- MgCd$_2$Te$_3$ in Cc: HSE06 calculated band gap E$_g$ 2.1 eV
- Hf$_2$Se$_3$ in C2/c, (010) surface, film 16.7 angstroms in thickness: HSE06 calculated band gap E$_g$ 0.0 eV
- IrAsTe in P21/c, (001) surface, 12.4 Å film: PBEsol calculated band gap E$_g$ 0.2 eV
- Sn5SiN8 in R-3m: HSE06 calculated band gap E$_g$ 1.7 eV
- W$_3$Mo$_4$ in C2/m, (110) surface, film 12.9 angstroms in thickness: PBEsol calculated band gap E$_g$ 0.0 eV
- CuAsO$_2$ in P$\bar{1}$: r2SCAN+D3(BJ) calculated band gap E$_g$ 1.4 eV
- TiSb$_4$ in Cmmm: optB88-vdW calculated band gap E$_g$ 0.0 eV
- YbHg2 in P6/mmm, (11-20) surface, 9.7 Å film: HSE06 calculated band gap E$_g$ 0.0 eV
- AgCu$_3$ in P4/nmm, (101) surface, film 8.0 angstroms in thickness: r2SCAN calculated band gap E$_g$ 0.0 eV
- Cs$_2$CuAuCl$_6$ in I4/mmm: HSE06 calculated band gap E$_g$ 1.5 eV
- HfTaAg in P4/nmm: MS-PBEl calculated band gap E$_g$ 0.0 eV
- Cd2STe in Pmc21, (010) surface, 7.5 Å film: r2SCAN calculated band gap E$_g$ 1.3 eV
- Tl$_2$MnCl$_6$ in Fm$\bar{3}$m: evGW@r2SCAN calculated band gap E$_g$ 3.6 eV
- Sn$_2$GeSiO$_8$ in P2/m: QSGW calculated band gap E$_g$ 4.9 eV
- CdZn4S5 in Imm2, (100) surface, 7.7 Å film: HSE06 calculated band gap E$_g$ 3.3 eV [experiment: CdZn4S5 (alloy, F-43m): band gap 3.25 eV (film, 190 nm, optical absorption)]
- KBaHgSb in F$\bar{4}$3m, (110) surface, film 11.6 angstroms in thickness: N12-SX calculated band gap E$_g$ 1.2 eV